DFT results

Calculations on tetragonal NbW₄Co₅ [P4/mmm] with PBEsol yield an E_form of 0.17 eV/atom.

Calculations on tetragonal NaBaAgGeS₄ [I4̄] (on the lattice of NaBaAgSnS4) with PET-OMat-S (machine-learned potential) yield a C11 of 32.24 GPa, a C12 of 39.03 GPa, a C13 of 21.31 GPa, a C33 of 37.01 GPa and a C44 of 14.43 GPa.

With PET-OMat-S (machine-learned potential), we obtain for CaCu4In2Sn [R-3m] a G_Hill of 10.53 GPa, a Hill Young's modulus EH of 29.65 GPa, a C11 of 106.0 GPa, a C12 of 65.21 GPa, a C13 of 29.24 GPa and a C33 of 60.89 GPa.

Calculations on trigonal InGaNSb [P3m1] (at 3 GPa) with HSE06 yield a density of electronic states g(E) within roughly 0.2 eV on either side of the Fermi level of 0.202 states/eV per atom.

With MACE-MPA-0 (machine-learned potential), we obtain for cubic MoRhCoCu [F4̄3m] (remark: not the ground state) an E_form of 0.09 eV/atom.

With PBEsol, we obtain for K4Ta3NbO12 [Im-3m] (+2% biaxial strain in the (111) plane) a V/N of 13.0 Å3/atom.

Calculations on monoclinic CdGe₂Br₆ [C2/m] (on the lattice of PbGe2Br6) with Hartree-Fock yield a strong-absorption edge at α = 10 × 10⁴ cm⁻¹ of 9.551 eV, an optical reflectance for 589 nm light of 7.821 %, a refractive index at 589 nm of 1.776, an extinction coefficient κ (λ = 589 nm) of 0.000, a refractive index at 193 nm of 1.959 and an extinction coefficient κ (λ = 193 nm) of 0.000.

Calculations on tetragonal Pb₂SnHf₃O₉ [P4/mmm] with MACE-MPA-0 (machine-learned potential) yield an E_form of -2.67 eV/atom.

Calculations on Lu5Se4P [I4/mmm] with r2SCAN yield a density of electronic states g(E) within roughly 0.2 eV on either side of the Fermi level of 0.345 states/eV per atom.

With r2SCAN, we obtain for tetragonal Ca₃PbSe₄ [P4/mmm] a theoretical band gap Eg of 1.44 eV.

Calculations on Tl2LiMnH6 [P-3m1] (at 4 GPa) with HSE12s (remark: doubtful) yield a theoretical band gap Eg of 0.75 eV.

Calculations on Mn2Co3Si [P63/mmc] with HSE12s yield a V/N of 14.0 Å3/atom.

Calculations on tetragonal Y₅CoAg₄ [P4/mmm] with PET-OMat-S (machine-learned potential) yield a G_Hill of 25.94 GPa, a Hill Young's modulus EH of 68.99 GPa, a C11 of 92.70 GPa, a C12 of 49.69 GPa, a C13 of 56.86 GPa and a C33 of 97.08 GPa.

Calculations on CaCuAs [I41md] with PET-MAD-S 1.6 (machine-learned potential) (remark: without LO-TO splitting) yield a highest phonon wavenumber at q = 0 (without LO–TO splitting) of 226 cm⁻¹.

With PBEsol, we obtain for cubic SrCaY₄O₈ [F4̄3m] an average electron effective mass of 0.44 mₑ.

Calculations on HfZrMo4O16 [C2] (+0.5% biaxial strain in the (001) plane) with r2SCAN yield a strong-absorption edge at α = 10 × 10⁴ cm⁻¹ of 3.695 eV, an optical reflectance for 589 nm light of 17.16 %, a refractive index at 589 nm of 2.415, an extinction coefficient κ (λ = 589 nm) of 0.000, a refractive index at 193 nm of 2.070 and an extinction coefficient κ (λ = 193 nm) of 1.176.

With MACE-MPA-0 (machine-learned potential), we obtain for orthorhombic CaPb₂Te₃ [Immm] a bulk modulus B0 of 37 GPa.

With rev-vdW-DF2, we obtain for monoclinic Nb₂MoTe₆ [C2/m] (+0.5% biaxial strain in the (100) plane) a V/N of 26.6 Å3/atom.

With HISS+SOC, we obtain for orthorhombic Ti₂PtSiGe [Immm] (remark: doubtful: it includes the strain energy of another functional's geometry) an energy per atom referenced to the Pmc21 atomic arrangement of -3.738 meV per atom.

With PET-MAD-S 1.6 (machine-learned potential), we obtain for monoclinic WTa₂Al₈ [C2/m] a G_Hill of 95.07 GPa, a Hill Young's modulus EH of 231.2 GPa, a Hill-averaged Poisson ratio of 0.216, a polycrystalline P-wave velocity of 5.933 km/s, an isotropic aggregate VS of 3.572 km/s and a θD from elastic constants of 472.4 K.

Calculations on orthorhombic La₄NiO₈ [Cmmm] (+1.5% shear strain between [010] and [001]) with r2SCAN (remark: doubtful: the cells may differ in a second way, such as a distortion that only some of them made, so their differences needn't come from the stated change) yield a theoretical band gap Eg of 1.21 eV.

Calculations on trigonal KCoAu₃C₆N₆ [P312] with PBEsol (remark: doubtful: the run may have ended in a false, metastable or unconverged electronic or spin state) yield a density of electronic states g(E) within roughly 0.4 eV on either side of the Fermi level of 0.167 states/eV per atom, a spin polarization near the Fermi level of 98.47 % and a largest atomic spin magnetic moment of 0.839 Bohr magnetons.

Calculations on rhombohedral CdHg₂S₂Se [R3m] (-0.75% biaxial strain in the (0001) plane) with r2SCAN+D4 (remark: doubtful: the gap is so narrow that the bands may be crossed or inverted) yield a theoretical band gap Eg of 0.07 eV.

With PBEsol, we obtain for monoclinic Cu₂GeO₃ [Cm] an avg. NN distance at the O site (4 neighbors) of 2.025 angstrom.

Calculations on TiZrO4 [C2/m] with mBJ (remark: doubtful) yield an average electron effective mass of 2.14 mₑ.

Calculations on orthorhombic Lu₂NiIrAl₄ [Amm2] (+1.5% biaxial strain in the (010) plane) with MS-PBEl yield a density of electronic states g(E) within roughly 0.2 eV on either side of the Fermi level of 0.499 states/eV per atom.

Calculations on tetragonal Sc₆In₂ON [P4/mmm] with r2SCAN+rVV10 yield a density of electronic states g(E) within roughly 0.2 eV on either side of the Fermi level of 0.554 states/eV per atom.

Calculations on tetragonal Ta₄Mn [I4/m] with HISS yield a lowest optical phonon frequency at Γ (imaginary shown as negative) of 123.7 cm⁻¹.

In experiments on HgCl2 (Pnma), the band gap is 4.4 eV. With HSE06+D3, we obtain for cubic HgCl₂ [Fm3̄m] a theoretical smallest direct gap of 2.242 eV.

When YNi3 (R-3m) is measured, the ordered moment is 0.057 μB (for Ni, neutron diffraction). With SCAN, we obtain for rhombohedral YNi₃ [R3̄m] a density of electronic states g(E) within roughly 0.4 eV on either side of the Fermi level of 0.813 states/eV per atom, a spin polarization near the Fermi level of -28.79 % and a largest atomic spin magnetic moment of 0.370 Bohr magnetons.

Calculations on FeMn4In5 [P4/mmm] with PBEsol yield a density of electronic states g(E) within roughly 0.2 eV on either side of the Fermi level of 0.770 states/eV per atom, a spin polarization near the Fermi level of -33.87 % and a largest atomic spin magnetic moment of 2.873 Bohr magnetons.

Calculations on trigonal VSn₂PtS₈ [P3̄m1] (no spin) with rev-vdW-DF2 yield an energy difference E − EFM (reference initialized as FM) of 155.8 meV per V atom.